DFT results

PET-OMAD-S (machine-learned potential) gives cubic Rb4Br3F (space group Pm-3m) an atomic volume of 37.0 Å³/atom.

LDA gives In2AlN2Sb (space group I-4m2) an atomic volume of 17.8 Å³/atom.

PBE predicts that hexagonal SnIr (space group P63/mmc) (on the lattice of AuSn) has an average DOS within approximately ±0.2 eV of the Fermi level of 0.920 states/eV per atom, a mean Fermi speed of 3.751 10⁵ m/s, a spin polarization near EF of -15.04 % and a highest spin magnetic moment among all atomic sites of 0.120 μ_B.

PBEsol gives cubic K (space group Im-3m) (at 2 GPa) a lattice constant a of 4.714 angstrom, a ρ of 1.240 g cm⁻³, a mean nearest-neighbour (NN) spacing of 4.082 angstrom, a shortest center-to-vertex distance in the K coordination polyhedron of 4.082 angstrom, a longest center-to-vertex distance in the K coordination polyhedron of 4.082 angstrom and a relative volume change of -26.23 %. When K (Im-3m) at ambient pressure is measured, a = 5.344 Å. When K (bcc, Im-3m) at ambient pressure is measured, the density is 0.86 g/cm³.

PBEsol gives HfWN2 (space group P-6m2) a heat of formation of -1.05 eV/atom.

PET-OMAD-S+D3(BJ) (machine-learned potential) predicts that hexagonal SnKP (space group P63mc) (remark: doubtful) has an average lattice thermal conductivity at 300 K of 3.430 W m⁻¹ K⁻¹, a lattice thermal conductivity κ⊥ (normal to c) at 300 K of 3.846 W m⁻¹ K⁻¹, a lattice thermal conductivity in the c direction at 300 K of 2.599 W m⁻¹ K⁻¹ and a mean κ_lat of the monoisotopic crystal at T = 300 K of 3.510 W m⁻¹ K⁻¹.

rev-vdW-DF2 predicts that hexagonal BN (space group P-6m2) (-1% biaxial strain in the (0001) plane) has an E(ε) − E(0) of 6.269 meV atom⁻¹ and an avg. in-plane stress (+ = tension) of -11.37 GPa.

PBEsol gives monoclinic Ca6As2PI3 (space group C2/m) a reciprocal of the direction-averaged inverse hole effective mass of 0.580 m_e, a G_VRH of 21.70 GPa, a modulus of elasticity (Hill average) of 53.88 GPa, a highest phonon frequency at q = 0 for the cell used in the calculation of 263.8 cm^-1, an alloy formation enthalpy from the R-3m parent compounds Ca2PI and Ca2AsI of 0.470 meV atom⁻¹ and a Poisson's ratio (Voigt–Reuss–Hill average) of 0.242.

PBEsol gives zincblende GaAs (-1% uniaxial strain along [110]) an atomic volume of 22.6 Å³/atom. Measurements on unstrained GaAs (F-43m) find a volume of 22.59 Å³/atom (diffraction).

PBEsol gives rocksalt SrS (space group Fm-3m) (+1.5% biaxial strain in the (001) plane) a compression modulus of 48 GPa. When unstrained SrS (Fm-3m) is measured, the bulk modulus is 58 GPa.

PET-OMat-S+D3(BJ) (machine-learned potential) gives BeSO4 (space group I-4) an atomic volume of 11.6 Å³/atom. In experiments on it, the volume is 11.59 Å³/atom (diffraction).

PBEsol gives hexagonal La2O3 (-1.2% uniaxial strain along [0001]) an atomic volume of 15.9 Å³/atom. When unstrained La2O3 (Ia-3) is measured, the volume is 18.62 Å³/atom (diffraction).

PET-OMAD-S (machine-learned potential) predicts that trigonal NaGe2 (space group P-3m1) has a compression modulus of 32 GPa.

PBEsol gives AgGaTe2 (space group I-42d) a compression modulus of 49 GPa. When it is measured, the bulk modulus is 35.7 GPa (chalcopyrite).

LDA gives cubic ordered MoGe0.5Si0.5 (space group Fm-3m) (on the lattice of Ru2GeSi) an average DOS within approximately ±0.2 eV of the Fermi level of 1.004 states/eV per atom, a mean Fermi speed of 4.874 10⁵ m/s and a highest spin magnetic moment among all atomic sites of 0.000 μ_B.

r2SCAN gives Y2C (space group R-3m) (+1.5% uniaxial strain along [0001]) an atomic volume of 23.4 Å³/atom. In experiments on unstrained Y2C (R-3m), the volume is 22.71 Å³/atom (diffraction).

PET-OMAD-S (machine-learned potential) predicts that Heusler MgNi2In (space group Fm-3m) has an atomic volume of 14.2 Å³/atom.

LDA gives tetragonal BeCd2Se3 (space group I-4m2) an elastic stiffness constant C13 of 56.68 GPa, an elastic stiffness constant C33 of 95.15 GPa, an elastic stiffness constant C44 of 29.00 GPa, a Poisson's ratio (Voigt–Reuss–Hill average) of 0.343, a longitudinal acoustic velocity (polycrystalline average) of 4.116 km s⁻¹ and a vt (polycrystal) of 2.011 km s⁻¹.

SevenNet-0 (machine-learned potential) predicts that cubic Al3Mo (space group Pm-3m) (remark: without LO-TO splitting) has an ω_max(Γ) of 199 cm^-1.

PET-OMat-S (machine-learned potential) gives trigonal ordered ZnS0.5Te0.5 (space group P3m1) (+3% biaxial strain in the (0001) plane, other dimensions held) an E(ε) − E(0) of 15.79 meV atom⁻¹ and an avg. in-plane stress (+ = tension) of 3.184 GPa.

PET-OMAD-S (machine-learned potential) predicts that monoclinic Cu3In2YO6 (space group C2/m) has a vt (polycrystal) of 2.297 km s⁻¹ and a Debye temperature derived from elastic moduli of 319.7 K.

WC predicts that HfZrN2 (space group P-6m2) has a heat of formation of -1.90 eV/atom.

GFN1-xTB (tight binding) predicts that β-AgI (space group P63mc) (at 4 GPa) has an atomic volume of 33.3 Å³/atom. When AgI (P63mc) at ambient pressure is measured, the volume is 34.03 Å³/atom (diffraction).

PBE predicts that trigonal ordered Sn0.25Si0.75 (space group P3m1) has an average DOS within approximately ±0.2 eV of the Fermi level of 0.084 states/eV per atom.